DFT results

rocksalt europium selenide by optB86b-vdW -> a-axis lattice constant 6.038 angstrom; vs measured: a = 6.191 Å (298 K)
orthorhombic K2Hg3Sn2S8 (space group Aea2) by LDA -> a-axis lattice constant 19.232 angstrom, lattice constant b 9.711 angstrom, lattice constant c 8.218 angstrom; vs measured: a = 19.563, b = 9.853, c = 8.467 Å (single crystal, single-crystal X-ray diffraction, on the paper's own axes)